Q: What does vdW-DF-cx give for Hf<sub>2</sub>SnS<sub>2</sub>Se<sub>4</sub> (space group P3m1) (+2% uniaxial strain along [11-20], other dimensions held)?
A: The calculated direct gap E<sub>g</sub>,dir is 1.247 eV.

Task: estimate the LDA result for S (space group P3<sub>2</sub>21) (+1.2% shear strain between [1-100] and [11-20]).
Answer: calculated direct gap E<sub>g</sub>,dir 2.301 eV

Task: estimate the r2SCAN result for Cd<sub>2</sub>Mg<sub>5</sub>O<sub>7</sub> (space group R3m).
Answer: calculated direct gap E<sub>g</sub>,dir 0.701 eV

Task: estimate the DD-PBE0+SOC result for NaScO<sub>2</sub> (space group P6<sub>3</sub>/mmc).
Answer: calculated direct gap E<sub>g</sub>,dir 7.394 eV

Task: estimate the BEEF-vdW result for CuHg<sub>2</sub>GaTeS<sub>3</sub> (space group P1) (remark: doubtful: the gap is so narrow that the bands may be crossed or inverted).
Answer: calculated direct gap E<sub>g</sub>,dir 0.106 eV

Task: estimate the PBE0 result for SrSe (space group R3m).
Answer: calculated direct gap E<sub>g</sub>,dir 4.113 eV
Measurements on SrSe (phase not stated) find a smallest direct gap of 4.47 eV (2 K, at X).

Task: estimate the r2SCAN+D4 result for CuPS<sub>3</sub> (space group P4<sub>2</sub>/mnm) (+2.4% uniaxial strain along [001]).
Answer: calculated direct gap E<sub>g</sub>,dir 1.445 eV
Experiment gives unstrained CuPS3 (P42/mnm) a band gap of 2.2 eV (298 K, UV-vis diffuse reflectance).

Q: What does HSE06 give for AgNbO<sub>3</sub> (space group R-3c)?
A: The calculated direct gap E<sub>g</sub>,dir is 2.561 eV.
In experiments on AgNbO3 (Pbcm), the band gap is 2.8 eV (polycrystal, UV-vis absorption).

Task: estimate the r2SCAN+D4 result for CdMg<sub>2</sub>S<sub>2</sub>Se (space group Imm2).
Answer: calculated direct gap E<sub>g</sub>,dir 2.616 eV

Task: estimate the TASK result for Al<sub>2</sub>In<sub>2</sub>PAsSb<sub>2</sub> (space group Fmm2) (-2% uniaxial strain along [100]).
Answer: calculated direct gap E<sub>g</sub>,dir 1.041 eV

Q: What does rVV10 give for Mg4Cd2TeSe5 (space group P1) (-2% uniaxial strain along [001])?
A: The calculated direct gap E<sub>g</sub>,dir is 1.501 eV.

Q: What does LDA give for KSrCO<sub>3</sub>F (space group P-6m2)?
A: The calculated direct gap E<sub>g</sub>,dir is 4.049 eV.
In the lab, it shows an optical gap of 6.36 eV (single crystal, UV transmission cut-off wavelength).

Task: estimate the DD-RSH-CAM result for MgHgS<sub>2</sub> (space group R-3m) (at 6 GPa).
Answer: calculated direct gap E<sub>g</sub>,dir 2.995 eV

Task: estimate the M05 result for 1T-HfS<sub>2</sub> (+2.4% uniaxial strain along [1-100]).
Answer: calculated direct gap E<sub>g</sub>,dir 3.626 eV

Task: estimate the N12-SX result for Ba<sub>3</sub>Sr<sub>3</sub>As<sub>2</sub>PBr<sub>3</sub> (space group Cm) (+1.2% biaxial strain in the (010) plane).
Answer: calculated direct gap E<sub>g</sub>,dir 2.115 eV

Task: estimate the PBEsol result for NiAs-type MgSe (+2% biaxial strain in the (0001) plane).
Answer: calculated direct gap E<sub>g</sub>,dir 2.084 eV
Measurements on unstrained MgSe (zinc blende, F-43m) find a band gap of 4.05 eV (300 K).

Q: What does HSE06+D3(BJ) give for Hf<sub>4</sub>Se<sub>3</sub>S<sub>5</sub> (space group P3m1)?
A: The calculated direct gap E<sub>g</sub>,dir is 1.452 eV.

Task: estimate the B3PW91 result for CsTl2InCl6 (space group R3).
Answer: calculated direct gap E<sub>g</sub>,dir 5.124 eV

Task: estimate the HSEsol result for Li2LaGaO4 (space group I-42m) (on the lattice of Li2LaAlO4).
Answer: calculated direct gap E<sub>g</sub>,dir 6.196 eV

Task: estimate the HSE06 result for SrCa<sub>3</sub>O<sub>4</sub> (space group Pm-3m) (+2% biaxial strain in the (001) plane).
Answer: calculated direct gap E<sub>g</sub>,dir 4.872 eV

Task: estimate the r2SCANh result for PdSiS<sub>3</sub> (space group C2/m).
Answer: calculated direct gap E<sub>g</sub>,dir 2.397 eV

Task: estimate the r2SCAN+D3(BJ) result for CaZn<sub>2</sub>O<sub>3</sub> (space group Immm).
Answer: calculated direct gap E<sub>g</sub>,dir 2.457 eV

Q: What does HISS give for SnGeO<sub>2</sub> (space group P4/nmm) (+2% uniaxial strain along [100])?
A: The calculated direct gap E<sub>g</sub>,dir is 2.979 eV.

Q: What does mTASK give for α-GeTe (+2.25% shear strain between [0001] and [1-100])?
A: The calculated direct gap E<sub>g</sub>,dir is 0.958 eV.

Q: What does HISS+SOC give for In<sub>3</sub>AlP<sub>2</sub>Sb<sub>2</sub> (space group Pmm2)?
A: The calculated direct gap E<sub>g</sub>,dir is 1.020 eV.

Task: estimate the LAK result for Al3AsSb2 (space group Imm2) (at 4.5 GPa).
Answer: calculated direct gap E<sub>g</sub>,dir 1.563 eV

Task: estimate the SCAN+rVV10 result for Hf<sub>2</sub>TiGeO<sub>8</sub> (space group C222) (on the lattice of Hf2SnGeO8).
Answer: calculated direct gap E<sub>g</sub>,dir 3.276 eV

Task: estimate the HSE06 result for TiSiO<sub>4</sub> (space group I-4) (+3% biaxial strain in the (001) plane).
Answer: calculated direct gap E<sub>g</sub>,dir 5.858 eV

Q: What does PBE0 give for ZnPbSn<sub>2</sub>P<sub>3</sub>Sb (space group P1)?
A: The calculated direct gap E<sub>g</sub>,dir is 1.712 eV.

Task: estimate the vdW-DF3-opt1 result for SiC (space group P-6m2) (+1% uniaxial strain along [11-20], other dimensions held).
Answer: calculated direct gap E<sub>g</sub>,dir 1.764 eV
When unstrained SiC (cubic, F-43m) is measured, the smallest direct gap is 6.0 eV (300 K).

Q: What does PBEsol+D3 give for GaAl<sub>3</sub>N<sub>4</sub> (space group C2/m) (-3% biaxial strain in the (001) plane)?
A: The calculated direct gap E<sub>g</sub>,dir is 3.994 eV.
Experiment gives Al0.75Ga0.25N (alloy, wurtzite, P63mc) a band gap of 5.25 eV (film, 300 K, deep-UV photoluminescence).

Task: estimate the HSE06+D3(BJ) result for Sc2S2BrI (space group Pmm2).
Answer: calculated direct gap E<sub>g</sub>,dir 2.628 eV, directional harmonic mean hole mass ⟨1/m<sub>h</sub>*⟩⁻¹ 0.441 m_0, Hill shear modulus 23.41 GPa, Hill Young's modulus E<sub>H</sub> 55.99 GPa and polycrystalline Poisson's ratio ν (Hill average) 0.196